Calculated properties

monoclinic double perovskite MnNiLu2O6 by PBE+U → maximum magnetic moment on an individual atom 2.81 Bohr magnetons, net magnetization 0.53 T, magnetic energy difference ΔE = E_other − E_FM (lowest-energy other order) 6 meV per magnetic atom [lab value: saturation moment per atom 0.52 μB (2.5 K, magnetometry)]
Rh4Mn3Lu (Im-3m, no. 229) by r2SCAN meta-GGA → maximum magnetic moment on an individual atom 3.93 Bohr magnetons, net magnetization 1.30 T, magnitude of the spin polarisation P at the Fermi energy 33 %, magnetic energy difference ΔE = E_other − E_FM (lowest-energy other order) 16 meV per magnetic atom
Mn4ScTh (Cmc21, no. 36) by r2SCAN meta-GGA → maximum magnetic moment on an individual atom 3.63 Bohr magnetons, net magnetization 0.00 T, magnitude of the spin polarisation P at the Fermi energy 5 %, magnetic energy difference ΔE = E_other − E_FM (lowest-energy other order) -173 meV per magnetic atom
NiMnF6 (R-3) by r2SCAN meta-GGA → maximum magnetic moment on an individual atom 2.51 Bohr magnetons, net magnetization 0.64 T, magnetic energy difference ΔE = E_other − E_FM (lowest-energy other order) 1 meV per magnetic atom [lab value: saturation moment per atom 0.569 μB (LiSbF6 type, 4.2 K, magnetization vs 1/H)]
Ag2Mg2EuBa (Pmn21, no. 31) by GGA-PBE → maximum magnetic moment on an individual atom 6.86 Bohr magnetons, net magnetization 0.00 T, magnitude of the spin polarisation P at the Fermi energy 0.0 %, magnetic energy difference ΔE = E_other − E_FM (lowest-energy other order) -2 meV per magnetic atom
CuSr2F6 (P21, no. 4) by GGA-PBEsol → maximum magnetic moment on an individual atom 0.65 Bohr magnetons, net magnetization 0.00 T, magnetic energy difference ΔE = E_other − E_FM (lowest-energy other order) -20 meV per magnetic atom
Cu6CaO8 (Fm-3m, no. 225) by r2SCAN meta-GGA → maximum magnetic moment on an individual atom 0.37 Bohr magnetons, net magnetization 0.05 T, magnitude of the spin polarisation P at the Fermi energy 1 %, magnetic energy difference ΔE = E_other − E_FM (lowest-energy other order) -8.5 meV per magnetic atom
VBO3 (Pnma, no. 62) by GGA-PBE → maximum magnetic moment on an individual atom 1.55 Bohr magnetons, net magnetization 0.50 T, magnitude of the spin polarisation P at the Fermi energy 100 %, magnetic energy difference ΔE = E_other − E_FM (lowest-energy other order) 4 meV per magnetic atom [lab value: VBO3 (R-3c): saturation moment per atom 0.362 μB (single crystal, static magnetisation)]
Mn4CoNi3Te4 (P-43m, no. 215) by GGA-PBE → maximum magnetic moment on an individual atom 3.83 Bohr magnetons, net magnetization 1.04 T, magnitude of the spin polarisation P at the Fermi energy 84 %, magnetic energy difference ΔE = E_other − E_FM (lowest-energy other order) 9.7 meV per magnetic atom
CePt2Sn2 (P4/nmm) by r2SCAN meta-GGA (remark: the magnetic order is undecided) → maximum magnetic moment on an individual atom 1.05 Bohr magnetons, net magnetization 0.00 T, magnitude of the spin polarisation P at the Fermi energy 0.0 %, magnetic energy difference ΔE = E_other − E_FM (lowest-energy other order) -2 meV per magnetic atom
Rb2KMnCl5 (P4/mmm) by r2SCAN+rVV10 → maximum magnetic moment on an individual atom 4.33 Bohr magnetons, net magnetization 0.00 T, magnetic energy difference ΔE = E_other − E_FM (lowest-energy other order) -66 meV per magnetic atom
C14 Fe2Zr by r2SCAN meta-GGA → maximum magnetic moment on an individual atom 2.63 Bohr magnetons, net magnetization 0.95 T, magnitude of the spin polarisation P at the Fermi energy 14 %, magnetic energy difference ΔE = E_other − E_FM (lowest-energy other order) 84 meV per magnetic atom [lab value: Fe2Zr (MgCu2 type, Fd-3m): ordered moment 1.56 μB (for Fe), saturation moment per atom 1.03 μB]
ZrTeI (P-1, no. 2) by r2SCAN meta-GGA → maximum magnetic moment on an individual atom 0.59 Bohr magnetons, net magnetization 0.00 T, magnitude of the spin polarisation P at the Fermi energy 0.0 %, magnetic energy difference ΔE = E_other − E_FM (lowest-energy other order) -4 meV per magnetic atom
Mo2V3O13 (C2/m, no. 12) by r2SCAN+U → maximum magnetic moment on an individual atom 0.78 Bohr magnetons, net magnetization 0.00 T, magnetic energy difference ΔE = E_other − E_FM (lowest-energy other order) -35 meV per magnetic atom
FeCaF6 (C2, no. 5) by r2SCAN+U (remark: the magnetic order is undecided) → maximum magnetic moment on an individual atom 3.28 Bohr magnetons, net magnetization 0.42 T, magnetic energy difference ΔE = E_other − E_FM (lowest-energy other order) 1 meV per magnetic atom
UO(OH)Cl·H2O (P1, no. 1) by r2SCAN+rVV10 (remark: the magnetic order is undecided) → maximum magnetic moment on an individual atom 1.59 Bohr magnetons, net magnetization 0.24 T, magnetic energy difference ΔE = E_other − E_FM (lowest-energy other order) 0.2 meV per magnetic atom